DFT results

compound; space group; method; remark; result; experimental value
Ba3Ge2Se2; P2/c; r2SCAN; -; calculated bandgap 0.59 eV; -
HfY2N3; P-3m1; r2SCAN; -; bulk modulus B0 204 GPa; -
Cu2Si2As2SeS; Pm; r2SCAN; -; V/N 19.8 A^3/atom; -
CrCl2; C2/m; r²SCAN+U+rVV10; -; interlayer slip barrier per unit area 0.92 meV/Å²; -
Cr3Ta3C(111) surface; Fd-3m; learned potential, on a structure that it relaxed and DFT didn't; -; "machine-learning force field (MLFF) adsorption energy ΔE_ads of Cl at a geometry relaxed only with the MLFF -2.76 eV; MLIP adsorption energy of OH at the MLIP-relaxed geometry, without DFT relaxation -2.20 eV; machine-learning force field (MLFF) ΔE_ads(Cl) − ΔE_ads(OH) after MLFF relaxation with no DFT refinement -0.56 eV"; -
Mn6B5C; Amm2; r2SCAN; -; enthalpy of formation -0.33 eV per atom; -
TaHf2C3(130) surface; Immm; r2SCAN; -; surface energy γ 1.76 J m-2; -
Ag2Rb11Cs2P5; P63/mmc; r²SCAN+rVV10; -; bulk modulus B0 17 GPa; -
NiFe2O4; P4122; r2SCAN; -; "largest atomic magnetic moment 3.80 μB; magnetic polarization J 0.33 T; lowest energy among non-FM spin configurations, referenced to FM -300 meV per magnetic atom"; "NiFe2O4 (inverse spinel, Fd-3m): ordered moment = 4.86 μB (for Fe, tetrahedral A site, neutron diffraction); NiFe2O4 (spinel, Fd-3m): saturation magnetisation = 0.34 T (saturation)"
MnLi2O2; Ibca; r²SCAN+U; -; V/N 10.3 A^3/atom; MnLi2O2 (P-3m1): volume = 9.38 Å³/atom (diffraction)
NiHN3O9(010) surface; Pc; r²SCAN+U+rVV10; perhaps lowered by a distortion; surface energy γ 0.39 J m-2; -
Ta3Ga9Ca8BaSi6O42; C2; r²SCANh; -; "mass density 4.76 g/cc; E_compound − E_competing phases 7 meV atom⁻¹"; -